Simulation summary

HSE06 predicts that MgGa2Se4 [I-4] has a calculated minimum direct band gap of 2.97 eV and a calculated E_g^SOC of 2.83 eV. When MgGa2Se4 (I-4) is measured, the band gap is 2.96 eV (defect chalcopyrite-like, tetragonal, powder, 300 K, UV-Vis-NIR diffuse reflectance).